According to PBE+U, WEu2BaO6 (R-3) has a mean atomic volume of 16.6 Å³/atom. According to DFT (r2SCAN), Mg2ZrTiO6 (I4mm) has a mean atomic volume of 13.5 Å³/atom. According to DFT-PBEsol, YSc2In2N5 (Cm) (-1% biaxial strain in the (001) plane) has a mean atomic volume of 12.2 Å³/atom. At the DFT-PBE level, SnTiPb2O6 (Pmm2) shows a mean atomic volume of 13.8 Å³/atom. At the DFT-PBEsol level, Al2O3 (alumina) (R-3) shows a mean atomic volume of 9.0 Å³/atom. Experiment gives Al2O3 (R-3c) a volume of 8.50 Å³/atom (diffraction). According to DFT-PBE, Ti3Ta5C4 (P3m1) has a mean atomic volume of 13.5 Å³/atom. According to PBE+D3(BJ), TiSn3S2Se6 (P3m1) (at 3 GPa) has a mean atomic volume of 22.1 Å³/atom. At the DFT-PBEsol level, ordered Ga0.5Al0.5As (Cc) shows a mean atomic volume of 23.0 Å³/atom.